DFT results

| Compound | Symmetry | Case | experiment | Theory | Remark | Result |
|---|---|---|---|---|---|---|
| spinel MgV2O4 | Fd-3m, cubic | -0.8% uniaxial strain along [001] | MgV2O4 (Fd-3m): ordered moment = 0.47 μB (for V, the component along c, at a low temperature, by neutron diffraction, on a single crystal) | PBEsol+SOC | not the ground state | density of states N(E) averaged over approximately EF ± 0.4 eV 0.647 states/eV per atom; largest on-site spin moment 1.744 Bohr magnetons; largest orbital moment magnitude on any atom 0.039 Bohr magnetons |
| MgIn3Ga2O8 | Imm2 | - | - | PBEsol | - | bulk modulus K 148 GPa |
| W3Ge4 | I4/mmm, tetragonal | - | - | r²SCAN | - | arithmetic mean of the Voigt and Reuss shear moduli 153.2 GPa; E_Hill 368.6 GPa; C11 341.7 GPa; C12 151.9 GPa; C13 125.0 GPa; C33 374.1 GPa |
| FeCoAl2 | Fm-3m, cubic | at 5 GPa | - | PET-OMAD-S (machine-learned potential) | - | arithmetic mean of the Voigt and Reuss shear moduli 126.2 GPa; E_Hill 314.3 GPa; C11 326.9 GPa; C12 145.5 GPa; C44 157.4 GPa; Poisson's ratio (Voigt–Reuss–Hill average) 0.246 |
| CdZn3W4O16 | P2, monoclinic | - | - | PBEsol | - | computed band gap 2.9 eV |
| In2CdF4 | I4/mmm | +3.6% biaxial strain in the (001) plane | - | HSE06 | - | computed band gap 1.4 eV |
| TaNb3VN5 | P3m1, trigonal | - | - | TM | - | V/N 10 A^3/atom |
| TiAlSi | P3212, trigonal | - | - | PET-OMat-S (machine-learned potential) | doubtful: the cell is unstable against strain in DFT | C11 190.1 GPa; C12 54.02 GPa; C13 66.84 GPa; C33 269.9 GPa; C44 -0.17 GPa |
| LaAuS3 | P21/m, monoclinic | - | - | PBEsol | - | formation energy from the elements -1.1 eV per atom |
| RhNiIn2 | Fm-3m | - | - | WC | - | density of states N(E) averaged over approximately EF ± 0.2 eV 0.639 states/eV per atom; average vF 5.350 10⁵ m/s |
| HfZrSi4C6 | Cm, monoclinic | - | - | r²SCAN | - | hole effective mass mh* harmonically averaged over directions 0.862 mₑ; maximum zone-centre vibrational frequency of the computational cell 799.2 1/cm; energy of mixing ΔE_mix (reference states: HfSi2C3 and ZrSi2C3, both in space group Imm2) 0.476 meV/atom |
| ZrNi2P2 | I4/mmm, tetragonal | +1% biaxial strain in the (100) plane | - | PBEsol | - | lowest Γ-point phonon frequency excluding acoustic modes (imaginary reported as negative) 151.5 1/cm |
| K4BeBi2 | R-3m, rhombohedral | - | - | PBEsol | - | C44 2.29 GPa; maximum zone-centre vibrational frequency of the computational cell 659.4 1/cm; Poisson's ratio (Voigt–Reuss–Hill average) 0.335; aggregate compressional wave velocity VP 2.397 km s⁻¹; polycrystalline shear wave velocity 1.195 km s⁻¹; elastic Debye temperature θD 115.5 K |
| LaPtSn | P-6m2, hexagonal | -3.6% biaxial strain in the (11-20) plane | - | HSEsol | - | lowest Γ-point phonon frequency excluding acoustic modes (imaginary reported as negative) 91.93 1/cm |
| silver tetracyanoborate | P-43m, cubic | - | - | PBEsol | - | lowest Γ-point phonon frequency excluding acoustic modes (imaginary reported as negative) 54.88 1/cm; average ε∞ 2.632; isotropically averaged refractive index n(λ → ∞) 1.622; extraordinary minus ordinary refractive index 0.000 |
| ScIn4N5 | I-4m2, tetragonal | - | - | PET-OMat-S+D3(BJ) (machine-learned potential) | - | arithmetic mean of the Voigt and Reuss shear moduli 50.95 GPa; E_Hill 135.1 GPa; C11 218.8 GPa; C12 63.06 GPa; C13 108.5 GPa; C33 167.1 GPa |
| Cs4Na2Li2TeSe3 | Fmm2, orthorhombic | - | - | PET-OMat-S (machine-learned potential) | - | bulk modulus K 16 GPa |
| InAsS4 | I-4 | - | - | AFQMC | - | atomization energy per atom 3.274 eV per atom |
| MgCd2Zn3S6 | P3m1, trigonal | - | - | r2SCAN+D3(BJ)-ATM | - | hole effective mass mh* harmonically averaged over directions 0.618 mₑ |
| La4N3 | I4/mmm, tetragonal | - | - | r²SCAN | - | ρ(300 K) 39 micro-ohm cm |
| molybdenum trichloride | R-3c, rhombohedral | - | - | mBEEF | not the ground state | largest on-site spin moment 2.594 Bohr magnetons |
| Hg6S5Te | P3m1 | - | - | PET-OMat-S (machine-learned potential) | - | lowest Γ-point phonon frequency excluding acoustic modes (imaginary reported as negative) 15.63 1/cm |
| ZrTi4C5 | I4/m, tetragonal | - | - | HSE06 | doubtful: it includes the strain energy of another functional's geometry | formation energy from the elements -1.0 eV per atom |
| CdHgZn2Te4 | P-42m, tetragonal | - | - | Stillinger-Weber (force field) | - | arithmetic mean of the Voigt and Reuss shear moduli 18.30 GPa; E_Hill 48.65 GPa; C11 67.95 GPa; C12 40.70 GPa; C13 36.32 GPa; C33 64.99 GPa |